Computed values

hexagonal Na3Sb in P63/mmc, neutral Sb vacancy, 24-atom cell, Na-rich
functional: DFT (r2SCAN)
formation enthalpy: 1.13 eV

TiO2 in Pnma, (001) surface, 13.6 Å film
functional: AM05
ionization energy: 6.19 eV
experiment: TiO2 (P42/mnm): ionisation energy 7.36 eV (single crystal, (001) face, photoelectron spectroscopy)

Ga3In2Sb5 (100) in Imm2, thickness t = 8.9 Å
functional: DFT (r2SCAN)
ionization energy: 4.78 eV

GaInP2 (11-20) in P3m1, thickness t = 8.0 Å
functional: DFT (r2SCAN)
calculated E_gap: 1.97 eV
experiment: bulk Ga0.5In0.5P (alloy, F-43m): band gap 1.98 eV

face-centered cubic platinum, H_i^{×} defect, 27-atom host supercell, chemical potentials taken from the elemental phases
functional: DFT (PBEsol)
formation enthalpy: 0.47 eV

Zr3Ga2 in P4/mbm, (100) surface, 7.3 Å film
functional: DFT (PBEsol)
E_vac − EF: 3.78 eV

CaO2TeTi in P3m1
functional: DFT (r2SCAN)
density of states N(E) averaged over approximately EF ± 0.2 eV: 0.183 states/eV per atom

cubic SrF2 in Fm-3m, (111) surface, 16.6 Å film
functional: WC
remark: doubtful: it includes the strain energy of another functional's geometry
surface energy: 0.36 J/m2
experiment: surface energy 0.356 J/m² (single crystal, (111) face, cleavage)

S2WZr in Pmm2
functional: revPBE
density of states N(E) averaged over approximately EF ± 0.4 eV: 0.541 states/eV per atom

Cs2S3 (dicesium trisulfide) in Cmc21, (100) surface plane, thickness t = 7.8 Å
functional: DFT (PBE)
ionization energy: 4.14 eV

Ge2Si4W3 in Fmm2, Ge_Si^{×} defect (next to 5 Si and 5 W), 27-atom simulation cell
functional: DFT (PBE)
average outward movement of the atoms coordinating the defect site: 0.024 Å
maximum host-atom displacement: 0.033 Å

cubic CsPbBr3 in Pm-3m
functional: HSE06@PBE
calculated E_gap: 2.16 eV

Ga3InN4 in P3m1, V_Ga^{×} defect (site 3 of 3), 32-atom simulation cell
functional: hybrid DFT (HSE06)
calculated E_LUMO − E_HOMO: 0.975 eV
total spin moment ms of the cell: 2.998 μB
maximum spin magnetic moment on a single atom: 0.581 μB

IrNiSi2 (110) in Pmm2, thickness t = 6.7 Å
functional: RPBE
density of states N(E) averaged over approximately EF ± 0.2 eV: 0.400 states/eV per atom

hcp aluminium
functional: DFT (LDA)
average volume per atom: 15.8 Å^3/atom
experiment: Al (Fm-3m): volume 16.41 Å³/atom (diffraction)

AuLa (010) in Cmcm, thickness t = 11.4 Å
functional: SevenNet-0 (machine-learned potential)
surface energy: 0.39 J/m2